DFT results

We ran DFT (LDA) on rhombohedral Ba3 Nb1 O8 Ta1 [R3m] (remark: doubtful) and found that its hole mass (harmonic mean over directions) is 2.212 m_e.
We ran SevenNet-l3i5 (machine-learned potential) on trigonal Ni2 Pd1 [P$\bar{3}$m1] and found that its energy of formation is 0.06 eV per atom.
When a (001) surface slab of Co1 Ru1 Si2 (thickness ≈ 9 Å) is calculated with DFT (PBEsol), the density of states within about 0.2 eV of the Fermi level is 0.469 states/eV per atom.
When substitutional indium on the tin site ($\mathrm{In_{Sn}}$) in orthorhombic ordered Sn$_{0.5}$Ge$_{0.5}$N [Ima2] (1 out of 8) is calculated with DFT (r2SCAN), the substitution energy is 0.40 eV.
We ran DFT (LDA) on hexagonal trilithium phosphide [P6/mmm] and found that its hole mass (harmonic mean over directions) is 0.657 m_e.
We ran DFT (PBE) on the (100) surface of La2Sb [I4/mmm] (7.0 Å film) and found that its work function is 2.80 eV.
We ran SevenNet-l3i5+D3(BJ) (machine-learned potential) on substitutional phosphorus on the selenium site ($\mathrm{P_{Se}}$) (site 1 of 2) in trigonal ordered In$_{0.25}$Ga$_{0.75}$Se$_{0.5}$S$_{0.5}$ [P3m1] (1 out of 8) and found that its substitution energy is 1.31 eV.
We ran PET-OMAD-S (machine-learned potential) on AgInI2 [I4/mcm] and found that its bulk modulus is 22 GPa.
We ran DFT (PBEsol) on a (010) slab of orthorhombic Ge1 Si1 W1 [Cmcm] (12.1 Å thin film) and found that its density of states within about 0.2 eV of the Fermi level is 0.527 states/eV per atom.
We ran HSE06@PBE on a (11$\bar{2}$0) slab of rhombohedral ordered Mg$_{0.5}$Cd$_{0.5}$S [R$\bar{3}$m] (3.8 Å thin film) and found that its ionization potential is 6.28 eV.
We ran DFT (PBE) on GaAl4As5 [Imm2] and found that its theoretical smallest direct gap is 1.510 eV.
We ran DFT (r2SCAN) on tetragonal F6 K2 Mg1 Ni1 [P4/mmm] and found that its largest spin moment on one atom is 1.779 μB and its energy of mixing from KNiF3 and KMgF3 in the Pm-3m structure is -3.654 meV/atom.
We ran revTPSS on orthorhombic Pb3 S1 Se2 [Immm] (remark: doubtful: it includes the strain energy of another functional's geometry) and found that its energy of formation is -0.55 eV per atom.
We ran DFT (PBEsol) on a (001) slab of cubic elemental manganese [Fm$\bar{3}$m] (7.0 Å thin film) (remark: doubtful) and found that its density of states within about 0.2 eV of the Fermi level is 1.842 states/eV per atom.
When substitutional phosphorus on the selenium site ($\mathrm{P_{Se}}$) (next to 3 Cd and 3 Sn) in trigonal Cd2 Se2 Sn1 Te1 [P3m1] (1 out of 8) is calculated with DFT (PBEsol), the lattice constant a is 4.115 Å, the lattice constant c is 10.08 Å, the mean distance from the doped site to its 6 nearest neighbours is 2.770 Å and the change in volume per atom is -1.714 %.
We ran DFT (PBEsol) on a (111) film of AuGa2 (about 14 Å thick, with In for the outermost Ga) and found that its mean distance to the nearest neighbour is 2.649 Å, its height between the outermost atoms is 13.02 Å and its distance from a replaced site to the nearest atom of the rest of the film is 2.764 Å.
When the (10-10) surface of wurtzite ZnO [P63mc] (8.4 Å film) is calculated with HSE06@PBE, the theoretical band gap is 2.69 eV. In the lab, bulk ZnO (wurtzite, P63mc) shows a band gap of 3.37 eV.
We ran DFT (PBE) on the neutral hydrogen interstitial ($\mathrm{H_{i}}$) in orthorhombic Li1 Mg1 N1 [Imm2] (24-atom supercell at -2.4% (110) epitaxial strain) (remark: doubtful: the moment doesn't fit the electron count, so bands are partly filled on this k-mesh) and found that its net spin moment of the cell is 0.530 μB and its largest spin moment on one atom is 0.098 μB.
When rocksalt iron monoxide is calculated with DFT (PBE), the density of states within about 0.4 eV of the Fermi level is 0.773 states/eV per atom, the spin polarisation near the Fermi level is -89.51 % and the largest spin moment on one atom is 3.619 μB. Measurements on FeO (Fm-3m) find an ordered moment of 4.03 μB (for Fe, for the composition Fe₀.₉₉O, at 8 K, by neutron diffraction, on a powder).
We ran LAK on cubic ordered AlAs$_{0.25}$P$_{0.75}$ [P$\bar{4}$3m] and found that its bulk modulus is 86 GPa.
We ran DFT (PBE) on a (11$\bar{2}$0) slab of trigonal C1 Ge1 Si2 [P3m1] (5.2 Å thin film) and found that its density of states within about 0.2 eV of the Fermi level is 0.460 states/eV per atom.
We ran SevenNet-l3i5 (machine-learned potential) on monoclinic Mg1 O3 Zn2 [Cm] and found that its volume is 12.3 Å³ per atom.
We ran DFT (r2SCAN) on a neutral tellurium antisite on the antimony site ($\mathrm{Te_{Sb}}$) (site 3 of 3) in trigonal Bi1 Sb1 Te2 [P3m1] (36-atom cell, chemical potentials of the pure elements) (remark: doubtful: it includes the strain energy of another functional's geometry) and found that its defect formation energy is 0.08 eV.
We ran r2SCAN+rVV10+SOC on substitutional platinum on the palladium site ($\mathrm{Pt_{Pd}}$) in monoclinic Ni1 Pd1 Si2 [P2$_{1}$/m] (1 out of 8) (remark: doubtful: it includes the strain energy of another functional's geometry) and found that its substitution energy is -0.41 eV.